DFT results

ZrS3 [Cmcm] by optB86b-vdW => hole mass (harmonic mean over directions) 1.128 m_e; vs observed: ZrS3 (P21/m): hole mass = 0.49 m_e (along a, nano-ARPES)
In4GaB2N7 [Imm2, no. 44] by DFT-r2SCAN => computed smallest direct gap 0.614 eV
Au3Ag [I4/mmm, no. 139] by DFT-PBEsol => computed band gap 0.00 eV
CsSrH3 [Pm-3m, no. 221], +1% strain applied along the [001] axis by DFT-r2SCAN => volume 23.1 Å³/atom
Nb3Mo2WC2N4 [Cm] by MACE-MPA-0 (machine-learned potential) => volume 10.7 Å³/atom
TiSn2S3Se3 [R3, no. 146], -1% strain applied along the [11-20] axis by r2SCAN+D3(BJ) => energy relative to the unstrained cell 0.783 meV/atom, uniaxial stress, positive in tension -0.997 GPa
Mg4AuCu2Al [C2/m, no. 12] by PET-OMat-S (machine-learned potential) (remark: doubtful) => formation energy -0.20 eV/atom
POCl3 [Pmn21, no. 31], at a pressure of 1.5 GPa by DFT (LDA) => computed smallest direct gap 4.652 eV
wolframite-type gallium tantalate [P2/c, no. 13], +1% isotropic strain within the (010) plane by DFT-HSE06 => mean electron effective mass 0.85 m_e
Pd3Pt2Ni3 [R3m] by EAM (force field) => volume 13.4 Å³/atom
scandium monotelluride [P63/mmc, no. 194], +0.75% isotropic strain within the (10-10) plane by MACE-MPA-0 (machine-learned potential) => energy relative to the unstrained cell 0.852 meV/atom, mean in-plane stress, positive in tension 0.711 GPa
TiZr3S4Se4 [P3m1, no. 156] by r2SCAN+D3(BJ) => formation energy -1.46 eV/atom
ZrTi2C [Cmmm, no. 65] by WC => density of states within about 0.2 eV of the Fermi level 0.914 states/eV per atom, mean Fermi velocity 2.653 10⁵ m/s
Cs2GeClBr3 [Immm, no. 71] by DFT-PBEsol => refractive index at 589 nm 2.406, refractive index at 193 nm 1.967, extinction coefficient at 193 nm 0.700
C18H14O2Se2 [P-1], at 2 GPa by r2SCAN+D3(BJ) (remark: without LO-TO splitting) => highest zone-center phonon frequency 3205 cm-1
RhPtAl2 [Fm-3m, no. 225] by DFT (LDA) => density of states within about 0.2 eV of the Fermi level 0.633 states/eV per atom, mean Fermi velocity 4.960 10⁵ m/s
C10H3Br2Cl2IN2 [P1], at 1 GPa by PBEsol+D3(BJ) => computed band gap 2.89 eV
La2Sc4As2S [Cm, no. 8], -0.8% isotropic strain within the (001) plane by DFT-r2SCAN => longest distance from Sc to its first shell of neighbours 3.039 Å, strain normal to the (001) plane 0.696 %
coesite (SiO2) [C2/c], -2% biaxial strain in the (100) plane by DFT-PBEsol => onset of strong absorption (10 per μm) 7.505 eV, reflectance at 589 nm 6.304 %, refractive index at 589 nm 1.671, extinction coefficient at 589 nm 0.000, refractive index at 193 nm 1.902, extinction coefficient at 193 nm 0.002; vs observed: unstrained SiO2 (moganite, C2/c): refractive index = 1.52 (at 589 nm, mean index)
Ca2C [Fm-3m, no. 225] by DFT-r2SCAN => density 2.482 g/cm³, mean distance to the nearest neighbour 2.716 Å, lattice constant a 6.272 Å, mean distance from the Ca site to its 4 nearest neighbours 2.716 Å
Mg3Rh4Ga [P4/mmm, no. 123] by DFT-PBEsol => elastic constant C44 87.51 GPa, Poisson's ratio (Hill average) 0.277, longitudinal speed of sound in a polycrystal 5.506 km/s, transverse speed of sound in a polycrystal 3.058 km/s, elastic Debye temperature 418.0 K
titanium disulfide, 2D sheet by DFT-r2SCAN => ionization energy 6.11 eV
NaCP [Cm], at 0.5 GPa by DFT-r2SCAN => computed band gap 1.93 eV
CH4N2Te [Pnma, no. 62] by HSE06+BSE => binding energy of the lowest direct exciton 1.168 eV, energy of the lowest bright exciton 2.578 eV